First-principles data

Task: estimate the r²SCAN result for InZn3Mg6Ca4 (P1, #1).
Answer: E_form -0.2 eV/atom

Task: estimate the HISS result for Rh2SrO6 (P-31m, #162).
Answer: largest on-site spin moment 0.835 Bohr magnetons

Task: estimate the HSE06 result for the (11-20) surface of CoNi5 (P-6m2) (6.1 Å film) (remark: doubtful: the run may have ended in a false, metastable or unconverged electronic or spin state).
Answer: E_vac − EF 4.3 eV

Q: What does r2SCAN+D3(BJ)+SOC give for LuLiSTe (P3m1, #156)?
A: The theoretical band gap Eg is 1.7 eV.

Task: estimate the r²SCAN result for the point defect Zn_Li in PbLiBr3 (P2_1/m, #11) (1 in every 6 substituted).
Answer: lattice parameter a 6.821 Å, cell parameter along the b axis 4.496 Å, cell parameter along the c axis 10.70 Å, average distance from the dopant site to its 4 nearest neighbors 2.436 Å and atomic volume change ΔΩ/Ω0 0.068 %

Q: What does PET-MAD-S 1.6 (machine-learned potential) give for the point defect Cd_Ga (14-fold site) in Ga3RuSc (Pm-3m, #221) (1 in every 18 substituted)?
A: The substitutional energy is 0.3 eV.

Task: estimate the HSE06 result for ZrSrAs2O8 (C2/m, #12) (remark: doubtful: two programs disagree under PBEsol).
Answer: mean nearest-neighbor separation 1.775 Å and mean As–neighbor distance (4 nearest neighbors) 1.680 Å

Task: estimate the r2SCAN+rVV10 result for the point defect Br_Te (6-fold site) in Sn2Sb2STe4 (P-3m1, #164) (1 in every 16 substituted).
Answer: substitutional energy -0.2 eV

Task: estimate the PBEsol result for ZrHf4C2N3 (I4mm, #107).
Answer: volume per atom 12 A^3/atom

Q: What does r²SCAN give for the neutral point defect S_Se in Zn2Cd2S3Se (R3m, #160) (32-atom supercell)?
A: The average outward relaxation of the first-neighbor shell around the defect is -0.078 Å and the largest atomic shift in the host crystal is 0.080 Å.

Q: What does HSE06 give for a (110) slab of YKFr2Br6 (Fm-3m, #225) (16.5-Å-thick slab)?
A: The valence band maximum below the vacuum level is 7.0 eV.

Q: What does PET-MAD-S 1.6 (machine-learned potential) give for the neutral point defect Ge_Si in Ge2Si (C222_1, #20) (24-atom supercell, Ge-rich conditions)?
A: The defect formation energy is 0.6 eV.

Q: What does HSEsol+SOC give for a (100) slab of SiSn (Pmna, #53) (8.3 Å film with H-terminated surfaces)?
A: The theoretical lowest direct band-gap energy E_dir is 1.260 eV.

Q: What does BEEF-vdW give for the point defect Cd_Ga (4-fold site) in Ga4ZnMgO8 (C2/m, #12) (1 in every 8 substituted)?
A: The total magnetization of the cell is 0.997 Bohr magnetons and the largest on-site spin moment is 0.216 Bohr magnetons.

Q: What does PBEsol give for a (010) slab of AgMo6 (Fmmm, #69) (8.8-Å-thick slab)?
A: The electronic DOS in a window of about ±0.2 eV centered on the Fermi energy is 0.891 states/eV per atom.

Q: What does PET-MAD-S 1.6 (machine-learned potential) give for AlPtLi2 (F-43m, #216)?
A: The volume per atom is 14 A^3/atom.
As measured, it has a volume of 13.47 Å³/atom (diffraction).

Task: estimate the LDA result for the point defect Li_Au in Cu3Au (Pmmm, #47) (1 in every 8 substituted).
Answer: electronic DOS in a window of about ±0.4 eV centered on the Fermi energy 0.267 states/eV per atom

Task: estimate the r²SCAN result for Pb6SSe5 (C2/m, #12) (remark: doubtful).
Answer: average electron effective mass 0.15 m_e

Task: estimate the r²SCAN result for Mg5Zn (R32).
Answer: lattice parameter a 5.345 Å, cell parameter along the c axis 15.11 Å, mass per unit volume 2.490 g/cm3, mean nearest-neighbor separation 3.066 Å and shortest interatomic distance 3.052 Å

Q: What does PBEsol give for MoMnInScO6 (R3, #146) (remark: doubtful: two programs disagree under PBEsol)?
A: The reflectivity at 589 nm is 17.89 % and the optical constant k at λ = 589 nm is 0.320.

Q: What does HSE06 give for the (010) surface of TiMo (Pmmn) (11.0 Å film) (remark: doubtful: it includes the strain energy of another functional's geometry)?
A: The specific surface energy is 2.8 J/m2.

Task: estimate the r²SCAN result for the point defect Nb_Bi in Bi2SrO6 (P-31m, #162) (25% Nb doping).
Answer: absorption edge at α = 10 μm⁻¹ 2.753 eV, reflectivity at 589 nm 16.72 %, refractive index at a wavelength of 589 nm 2.383, optical constant k at λ = 589 nm 0.022, refractive index at a wavelength of 193 nm 2.165 and optical constant k at λ = 193 nm 0.888

Q: What does PBEsol give for the point defect In_Zn in Zn2SrP2 (P-3m1, #164) (1 in every 12 substituted)?
A: The substitutional energy is 1.1 eV.

Task: estimate the r²SCAN result for Bi3Au4Na2Rb6Sb (Cm, #8).
Answer: average electron effective mass 0.30 m_e

Q: What does MACE-MPA-0 (machine-learned potential) give for a neutral Cu-on-Al antisite (site 1 of 4) in WMoCuAl9 (P312) (36-atom cell, from the pure elements)?
A: The defect formation energy is 0.3 eV.

Task: estimate the r²SCAN result for a neutral Mg-on-Zn antisite (site 2 of 3) in MgZnSe2 (Cm) (24-atom cell).
Answer: average outward relaxation of the first-neighbor shell around the defect 0.079 Å and largest atomic shift in the host crystal 0.096 Å

Q: What does rev-vdW-DF2 give for a neutral Au-on-P antisite in Ba6PtAu2P (R3) (40-atom cell)?
A: The electronic DOS in a window of about ±0.4 eV centered on the Fermi energy is 0.687 states/eV per atom.

Task: estimate the HSE12s result for a (110) slab of CoRuY2 (Fm-3m, #225) (11.8-Å-thick slab).
Answer: theoretical band gap Eg 0.0 eV

Q: What does MACE-MPA-0 (machine-learned potential) give for the neutral point defect V_Al (site 3 of 3) in Al5Co6Ti (Cmmm, #65) (36-atom cell, μi = μi(pure element))?
A: The defect formation energy is 3.0 eV.

Q: What does r²SCAN give for a (10-10) slab of Mg2BaLi2Si2 (R-3m, #166) (6.5-Å-thick slab)?
A: The E_vac − EF is 3.1 eV.

Q: What does HSE06 give for the point defect Ir_Al in AlV3 (Pm-3n, #223) (1 in every 8 substituted)?
A: The electronic DOS in a window of about ±0.4 eV centered on the Fermi energy is 0.692 states/eV per atom, the DOS spin polarization near EF is -33.20 % and the largest on-site spin moment is 0.559 Bohr magnetons.

Q: What does PBEsol give for the (010) surface of MnRh3Pt (P21/m) (3.8 Å film) (remark: not the ground state)?
A: The specific surface energy is 2.6 J/m2.